Simulation summary

Formula & Space group & System & Theory & Remark & Result & measured \\
\hline
Si$_{3}$Ge$_{5}$ & #160 & biaxially strained by +1.5% in the (0001) plane & MACE-MPA-0 (machine-learned potential) & - & energy difference ΔE with respect to the unstrained lattice 5.219 meV per atom; mean in-plane stress (negative in compression) 2.442 GPa & - \\
La4PtSeS2 & Imma & Imma order with 62% unlike pairs & PET-MAD-S 1.6 (machine-learned potential) & - & G$_{VRH}$ 36.17 GPa; Hill-averaged Young's modulus 93.30 GPa; maximum phonon frequency at Γ (simulation cell) 229.2 1/cm; energy difference ΔE with respect to the P2/m ordered configuration 6.162 meV per atom; Hill-averaged Poisson ratio 0.290; isotropic aggregate V$_{P}$ 4.210 km/s & - \\
C4H4I2CdN2 & C2/c & - & rVV10 & - & average of the 4 shortest interatomic distances from the Cd site 2.730 angstrom & - \\
Hf$_{2}$RePt & #123 & - & DFT-PBEsol & - & computed band-gap energy 0.0 eV & - \\
LaScAl$_{2}$O$_{6}$ & #123 & under an applied pressure of 6 GPa & r²SCAN+rVV10 & - & volume 10 A^3/atom & - \\
Te2Se & R3m & -2.4% biaxial strain in the (0001) plane & rev-vdW-DF2 & - & energy difference ΔE with respect to the unstrained lattice 8.319 meV per atom; mean in-plane stress (negative in compression) -1.855 GPa & - \\
KScRu2O6 & P4/mmm & at 3 GPa & DFT (r2SCAN) & - & unit cell dimension a 3.913 angstrom; unit-cell parameter c 7.406 angstrom; crystallographic density D$_{x}$ 5.596 g/cm³; average distance from each atom to its closest neighbor 2.058 angstrom; shortest K–X distance (X in the first shell) 2.767 angstrom; longest K bond length in the first coordination shell 2.949 angstrom & - \\
WAu$_{4}$ & #87 & +2% axial strain in the [100] direction & DFT (r2SCAN) & - & energy difference ΔE with respect to the unstrained lattice 1.271 meV per atom; uniaxial stress (tension positive) 1.297 GPa & - \\
copper indium sulfide & #1 & - & DFT-PBEsol & doubtful: it relaxed to a cell whose proportions differ from the given one's by over 8% & E$_{f}$ -0.5 eV/atom & CuInS2 (I-42d): formation enthalpy = -221.7 kJ/mol \\
Ti$_{5}$C$_{4}$O & #166 & - & DFT (r2SCAN) & - & average DOS within approximately ±0.2 eV of the Fermi level 0.397 states/eV per atom; G$_{VRH}$ 172.8 GPa; Hill-averaged Young's modulus 420.6 GPa; second-order elastic constant C$_{11}$ 499.6 GPa; second-order elastic constant C$_{12}$ 119.8 GPa; second-order elastic constant C$_{13}$ 131.8 GPa & - \\
NpRu$_{2}$Si$_{2}$ & #139 & - & DFT (r2SCAN) & - & average DOS within approximately ±0.2 eV of the Fermi level 0.474 states/eV per atom; spin polarization near E$_{F}$ 15.11 %; largest single-site spin moment (m$_{max}$) 3.638 Bohr magnetons & ordered moment = 1.5 μB (for Np) \\
cesium lead bromide & #127 & -2% axial strain in the [100] direction & PET-MAD-S 1.6 (machine-learned potential) & - & volume 40 A^3/atom & unstrained CsPbBr3 (Pnma): volume = 39.66 Å³/atom (293 K, diffraction) \\
FePdSe$_{4}$ & #2 & - & DFT-PBEsol & - & E$_{f}$ -0.3 eV/atom & - \\
MgHgSeTe & #25 & - & DFT-PBEsol & - & E$_{f}$ -0.6 eV/atom & - \\
Nb$_{2}$FeZn & #123 & - & DFT-PBEsol & - & second-order elastic constant C$_{13}$ 149.0 GPa; second-order elastic constant C$_{33}$ 240.3 GPa; second-order elastic constant C$_{44}$ 98.66 GPa; Hill-averaged Poisson ratio 0.334; isotropic aggregate V$_{P}$ 5.649 km/s; v$_{t}$ (polycrystal) 2.823 km/s & - \\
rock-salt yttrium monoselenide & - & -0.8% axial strain in the [001] direction & DFT (r2SCAN) & - & average DOS within approximately ±0.2 eV of the Fermi level 0.486 states/eV per atom; mean Fermi velocity ⟨v$_{F}$⟩ 8.604 10⁵ m/s; energy difference ΔE with respect to the unstrained lattice 0.918 meV per atom; uniaxial stress (tension positive) -1.618 GPa & - \\
AlGa$_{4}$NP$_{4}$ & #1 & biaxially strained by -1.6% in the (001) plane & DFT (r2SCAN) & - & average electron effective mass 0.35 m_0 & - \\
SrCaSb & I4/mmm & - & DFT (r2SCAN) & doubtful & average electron effective mass 0.61 m_0 & - \\
Sr$_{5}$N$_{2}$Se$_{2}$ & #12 & +3% biaxial strain parallel to (001), zero out-of-plane strain & DFT (r2SCAN) & - & hole conductivity effective mass (directional harmonic mean) 1.735 m_0; energy difference ΔE with respect to the unstrained lattice 17.20 meV per atom; mean in-plane stress (negative in compression) 3.329 GPa & - \\
indium monoselenide & #12 & biaxially strained by -1.5% in the (100) plane & r²SCAN+D3(BJ) & doubtful: it relaxed to a cell whose proportions differ from the given one's by over 8% & volume 26 A^3/atom & - \\
BaCa$_{3}$S$_{4}$ & #65 & Cmmm ordering & hybrid DFT (HSE06) & - & unit cell dimension a 8.354 angstrom; b lattice parameter 11.79 angstrom; unit-cell parameter c 4.161 angstrom; crystallographic density D$_{x}$ 3.126 g/cm³; average distance from each atom to its closest neighbor 2.896 angstrom & - \\
karrooite (magnesium dititanate) & - & - & GFN1-xTB (tight binding) & doubtful & average electron effective mass 2.26 m_0 & - \\
Cs$_{3}$NaTe$_{4}$ & #71 & -1.6% axial strain in the [001] direction & hybrid DFT (HSE06) & - & computed smallest direct gap 1.562 eV; energy difference ΔE with respect to the unstrained lattice 0.897 meV per atom; uniaxial stress (tension positive) -0.338 GPa & - \\
Rh$_{3}$Zn & #44 & biaxially strained by -0.75% in the (100) plane & PET-MAD-S 1.6 (machine-learned potential) & - & volume 13 A^3/atom & - \\